First-principles data

r2SCAN gives CdZn4S2Te3 (No. 160) (biaxially strained by +1.6% in the (10-10) plane) a volume per atom of 26.6 Å3/atom.
PBEsol predicts that fcc ruthenium has a volume per atom of 13.4 Å3/atom. Measurements on Ru (P63/mmc) find a volume of 13.55 Å³/atom (diffraction).
SCAN+rVV10 predicts that ordered MnIn0.5Al0.5 (No. 123) (remark: doubtful) has a volume per atom of 15.7 Å3/atom.
r²SCAN+D4 gives InAl3Sb2As2 (No. 8) (biaxially strained by +1.6% in the (010) plane) a volume per atom of 27.7 Å3/atom.